According to PET-OMat-S (machine-learned potential), HfReSi in P-62m has a V/N of 15.9 Å3/atom.
At the rSCAN level, a sheet of GeCrTe3 shows an E_vac − E_VBM of 5.13 eV.
According to PET-OMAD-S (machine-learned potential), TiNbGe2Si2 in C2 ([100]–[010] shear strain: +0.75%) has an E_strained − E_unstrained of 0.234 meV atom⁻¹ and a shear stress τ of 0.713 GPa.
According to WC, CoPb in Pm-3m (lattice fixed to that of CoSn) has a net spin moment of 0.30 μ_B/atom.
According to DFT (PBE), TiO2 in Pbcn (lattice fixed to that of GeO2) has a theoretical band gap Eg of 2.59 eV. When TiO2 (Pbcn) is measured, the optical gap is 3.18 eV (nanostructure, roughly, taken as an indirect gap, at an unstated temperature, by EELS and diffuse reflectance, on a nanocrystalline powder).
At the DFT (PBEsol) level, Zr2Ti2Si3Ge in Pm (+0.75% shear strain between [100] and [001]) shows a DOS within ~0.2 eV of EF of 0.286 states/eV per atom, an E_strained − E_unstrained of 0.283 meV atom⁻¹ and a shear stress τ of 0.715 GPa.
According to MACE-MPA-0 (machine-learned potential), a 2D sheet of NbO2 has a formation energy from the elements of -2.36 eV atom⁻¹.
At the PET-OMat-S (machine-learned potential) level, CrTiWN3 in P-3m1 shows a formation energy from the elements of -0.72 eV atom⁻¹.
At the r2SCAN meta-GGA level, AgAl in Fd-3m shows a V/N of 16.9 Å3/atom. Measurements on AgAl (R-3m) find a volume of 17.18 Å³/atom (diffraction).
At the mBJ level, MgCd2ZnS4 in P3m1 shows a CBM effective mass of 0.33 m0.
According to DFT-LDA, Sc2InN3 in Immm (under uniaxial strain of -1.2% in the [100] direction) has a CBM effective mass of 0.39 m0.
At the DFT (PBEsol) level, CaPbZrHfO6 in I-4 (lattice fixed to that of SrPbZrHfO6) shows an orientationally averaged effective hole mass (harmonic average) of 1.364 m0.
According to DFT (PBEsol), RbMg2AsSe in I-4m2 ((001) biaxial strain, ε∥ = -1.5%, ε⊥ = 0) has a mean nearest-neighbor separation of 2.650 Å, a smallest first-neighbour distance of rubidium of 3.251 Å and a largest Rb–ligand distance in the first coordination shell of 3.251 Å.
At the PET-MAD-S 1.6 (machine-learned potential) level, YSc2InN4 in I-4m2 (remark: without LO-TO splitting) shows a maximum zone-center phonon frequency (no LO-TO splitting) of 513 cm^-1.
According to DFT-LDA, Pb3SnTi2O9 in Cm (+0.5% uniaxial strain along [010]) (remark: doubtful: the cell may not be fully relaxed) has an orientationally averaged effective hole mass (harmonic average) of 0.590 m0, an E_strained − E_unstrained of 0.233 meV atom⁻¹ and a stress along the uniaxial loading direction (positive for tension) of 1.151 GPa.
According to DFT-LDA, RhFe in Cmmm has a formation energy from the elements of 0.21 eV atom⁻¹.
According to DFT (PBE), SrCdF4 in R-3m has a lowest zone-centre optic mode frequency (negative when imaginary) of 80.14 cm^-1.
According to DFT (PBE), Pb2Ge5C in P3m1 (on the lattice of Sn2Ge5C) has a DOS within ~0.2 eV of EF of 0.293 states/eV per atom.
At the r2SCAN meta-GGA level, Ti4CN3 in Pm-3m (at 5 GPa) shows a V/N of 9.5 Å3/atom.
At the DFT (PBE) level, Nb3W2Mo in P3m1 (under uniaxial strain of +1.6% in the [11-20] direction, other dimensions fixed) shows a DOS within ~0.2 eV of EF of 0.680 states/eV per atom, an E_strained − E_unstrained of 3.870 meV atom⁻¹ and a stress along the uniaxial loading direction (positive for tension) of 4.947 GPa.
According to DFT (PBE), Nb3TiO8 in C2/m has a smallest first-neighbour distance of titanium of 2.021 Å and a largest Ti–ligand distance in the first coordination shell of 2.030 Å.
According to DFT (PBE), FePtSb in P-62m (under an applied pressure of 2 GPa) has a V/N of 16.8 Å3/atom.
According to PBE+D3(BJ), ordered W0.5Mo0.5S0.25Se1.75 in P3m1 has a V/N of 19.5 Å3/atom.
At the DFT (PBE) level, In2AlAs3 in I-4m2 shows a stiffness matrix element C44 of 37.28 GPa, a VRH Poisson's ratio of 0.270, a Vickers hardness (empirical model) of 4.416 GPa, a longitudinal wave velocity of the polycrystalline aggregate of 4.397 km/s, a vt (polycrystal) of 2.470 km/s and a Debye temperature from elastic wave velocities of 270.1 K.
According to GFN1-xTB (tight binding), 2H-InAs has a vt (polycrystal) of 1.633 km/s and a Debye temperature from elastic wave velocities of 180.3 K. In experiments on InAs (F-43m), the transverse speed of sound is 2.35 km/s. In experiments on InAs (sphalerite, F-43m), the Debye temperature is 249 K.
According to MACE-MPA-0 (machine-learned potential), ordered Mg0.125Cd0.375Zn0.5O in P3m1 (under uniaxial strain of +0.5% in the [0001] direction) has an E_strained − E_unstrained of 0.138 meV atom⁻¹ and a stress along the uniaxial loading direction (positive for tension) of 0.635 GPa.
At the PET-OMat-S (machine-learned potential) level, ZnMn2Se4 in Fd-3m shows a V/N of 21.8 Å3/atom.
According to PET-OMat-S (machine-learned potential), Ta2MoOs in Fm-3m has a V/N of 16.4 Å3/atom.
According to MACE-MPA-0+D3(BJ) (machine-learned potential), LiZnBiS4 in I-4 (under an applied pressure of 0.5 GPa) (remark: doubtful: it relaxed to a cell whose proportions differ from the given one's by over 8%) has a V/N of 21.6 Å3/atom.
According to LAK, ordered TiSi0.5Ge0.5 in C2/m has a formation energy from the elements of -0.40 eV atom⁻¹.
According to vdW-DF-cx, In3AlN3Sb in Pmm2 has a DOS within ~0.2 eV of EF of 0.139 states/eV per atom.
At the PET-MAD-S 1.6 (machine-learned potential) level, GaAlN2 in P3m1 shows a V/N of 10.9 Å3/atom.